Simulation summary

BaAuGa3 (I4mm); DFT-LDA; mean atomic volume 21.3 A^3/atom
LaLuO2 (R-3m, rhombohedral); DFT (PBEsol); mean atomic volume 14.5 A^3/atom
ScP2 (P6/mmm, hexagonal); DFT (PBEsol); mean atomic volume 16.1 A^3/atom
tetragonal Fe2B (I4/mcm, tetragonal), at 16 GPa; HSE06 hybrid DFT; mean atomic volume 8.8 A^3/atom; vs experiment: Fe2B (I4/mcm) at ambient pressure: volume = 9.24 Å³/atom (diffraction)
SnZnSb2 (Cm, monoclinic); MACE-MPA-0 (machine-learned potential); mean atomic volume 32.2 A^3/atom
LiRbCl2 (Cmcm, orthorhombic); BEEF-vdW; mean atomic volume 28.3 A^3/atom
CdCuSb (F-43m); BEEF-vdW; mean atomic volume 22.3 A^3/atom
MnCaBrCl5 (P1, triclinic); r2SCAN+rVV10; mean atomic volume 26.4 A^3/atom
Ga5CuY (P4/mmm, tetragonal); r2SCAN meta-GGA; mean atomic volume 17.9 A^3/atom
RhMo (P4/mmm, tetragonal); PET-OMAD-S (machine-learned potential); mean atomic volume 14.2 A^3/atom
NaICl2 (C2/c); rMS-RPBEl; mean atomic volume 37.0 A^3/atom
PbSe2 (I4/mcm), at 1.5 GPa; HSE06 hybrid DFT; mean atomic volume 26.3 A^3/atom